First-principles data

Task: estimate the r2SCAN+U result for MnCoMg2O4 in R3m.
Answer: theoretical smallest valence-to-conduction band separation at the same k-point 2.90 eV

Q: What does r2SCANh give for InNaTe2 in I4/mcm?
A: The theoretical smallest valence-to-conduction band separation at the same k-point is 1.70 eV, the D_calc is 5.14 g/cc and the energy above the lowest-energy combination of other phases is 10 meV atom⁻¹.

Task: estimate the DFT-HSE06 result for monoclinic chromium(III) chloride.
Answer: theoretical smallest valence-to-conduction band separation at the same k-point 3.94 eV
Experiment gives it an optical gap of 3.1 eV (monoclinic layered, optical transmission).

Task: estimate the DFT-r2SCAN result for CaSr2F6 in P3_112.
Answer: theoretical smallest valence-to-conduction band separation at the same k-point 7.76 eV

Q: What does DFT-HSE06 give for tetragonal strontium molybdate?
A: The theoretical smallest valence-to-conduction band separation at the same k-point is 5.23 eV.

Q: What does DFT-HSE06 give for RuAsP in Pmn21?
A: The theoretical smallest valence-to-conduction band separation at the same k-point is 1.68 eV.

Task: estimate the HSE06+D3 result for SrMg2Br6 in R-3.
Answer: theoretical smallest valence-to-conduction band separation at the same k-point 5.42 eV, D_calc 3.98 g/cc and energy above the lowest-energy combination of other phases 48 meV atom⁻¹

Task: estimate the DFT-HSE06 result for AsN in Pca21.
Answer: theoretical smallest valence-to-conduction band separation at the same k-point 2.35 eV

Task: estimate the DFT-HSE06 result for BaCaMgTe3 in Cmcm.
Answer: theoretical smallest valence-to-conduction band separation at the same k-point 2.35 eV

Q: What does r2SCAN+U give for NiMn2VO6 in P1?
A: The theoretical smallest valence-to-conduction band separation at the same k-point is 0.57 eV.

Q: What does r2SCANh give for CdMg5S6 in P31m?
A: The theoretical smallest valence-to-conduction band separation at the same k-point is 4.22 eV, the D_calc is 2.56 g/cc and the energy above the lowest-energy combination of other phases is 20 meV atom⁻¹.

Task: estimate the DFT-HSE06 result for Sr3La2Al2O11 in I4/mmm.
Answer: theoretical smallest valence-to-conduction band separation at the same k-point 4.59 eV